DFT results

As measured, unstrained Ba3SrTa2O9 (P-3m1) has a = 5.95, c = 7.47 Å (powder). Ba3SrTa2O9 (#164) (-1% isotropic strain within the (11-20) plane) was studied in PBEsol, where its a-axis length equals 5.909 Å, its lattice constant c equals 7.500 Å, its calculated density equals 7.298 g/cm^3, its mean nearest-neighbor separation equals 2.173 Å, its minimum first-shell distance around Ba equals 2.869 Å and its maximum first-shell Ba–neighbour separation r_max equals 2.998 Å.

CoAuCu (#156) (pressure: 2.5 GPa) was studied in PBE, where its volume change equals -1.518 %.

Within PBE+U, CuHfF6 (#2) (strained +1.5% in shear between [100] and [010]) is found to have a calculated band gap E_g of 0.00 eV.

SiC3 (#115) (+1.5% isotropic strain within the (001) plane) was studied in GW (G₀W₀@PBE), where its calculated direct band gap equals 2.673 eV.

Within PBEsol, Cu5F3Cl2 (#166) (pressure: 3 GPa) is found to have a near-Fermi-level density of states (DOS, window half-width ≈ 0.2 eV) of 0.416 states/eV per atom.

In3GaSe4 (P3m1) (-2% biaxial strain in the (0001) plane) was studied in LDA, where its orientationally averaged effective hole mass (harmonic average) equals 0.151 m₀.

Y6InGaN8 (C2/m) (+1.6% uniaxial strain along [010]) was studied in LDA, where its a-axis length equals 21.42 Å, its b equals 3.426 Å, its lattice constant c equals 5.802 Å, its calculated density equals 6.494 g/cm^3, its mean nearest-neighbor separation equals 2.312 Å and its minimum first-shell distance around In equals 2.274 Å.

AuCr2RuO4 (#12) was studied in HSE06 (remark: not the ground state), where its magnetic moment equals 1.05 μB per atom.